Calculated properties

1. Ba2HgZnO4 [P4/mmm], +2% biaxial strain in the (001) plane: PBE+D3 (remark: doubtful: the gap is so narrow that the bands may be crossed or inverted) calculated lowest direct band-gap energy E_dir 1.356 eV
2. PdCs2I2F4 [C2/m, No. 12], (010) plane strained biaxially by +1.2%: GLLB-SC calculated lowest direct band-gap energy E_dir 1.765 eV
3. cubic trilithium bismuthide, (001) plane strained biaxially by +1.2%: PBE0@PBE calculated lowest direct band-gap energy E_dir 2.280 eV
4. anatase-type zirconium(IV) oxide, (001) plane strained biaxially by +2%: B3LYP calculated lowest direct band-gap energy E_dir 5.905 eV [observed: unstrained ZrO2 (monoclinic, P21/c): smallest direct gap 5.3 eV (electron energy loss spectroscopy)]
5. V2ZnCdO7 [C2, No. 5], (001) plane strained biaxially by +2.25%: HSE03 calculated lowest direct band-gap energy E_dir 3.706 eV
6. rock-salt ZnO [Fm-3m], -1% uniaxial strain along [110]: PBE0@PBE calculated lowest direct band-gap energy E_dir 4.463 eV [observed: unstrained ZnO (P63mc): band gap 3.2 eV (bulk)]
7. GaInO3 [R-3, No. 148], (0001) plane strained biaxially by +1.6%: HSE06@PBE calculated lowest direct band-gap energy E_dir 3.276 eV [observed: unstrained GaInO3 (β-Ga2O3 type, C2/m): band gap 3.3 eV (approximate)]
8. CsNaSe [P4/nmm, No. 129]: DFT-HSE06 calculated lowest direct band-gap energy E_dir 2.446 eV
9. ordered Ge0.5Si0.5O2 [P21, No. 4], (001)-plane biaxial strain: +1.5%, cell clamped out of plane: DFT-PBE calculated lowest direct band-gap energy E_dir 3.948 eV
10. ordered Ba0.5Sr0.5TiO3 [Pm, No. 6]: PBE0 calculated lowest direct band-gap energy E_dir 4.872 eV [observed: Ba0.5Sr0.5TiO3 (alloy, Pm-3m): smallest direct gap 3.96 eV (film, optical transmittance)]
11. LuLaMgO4 [I4mm, No. 107]: MS2 calculated lowest direct band-gap energy E_dir 3.247 eV
12. cubic double perovskite BiNaCs2I6, (111) plane strained biaxially by +1.5%: HSE06@PBE calculated lowest direct band-gap energy E_dir 3.153 eV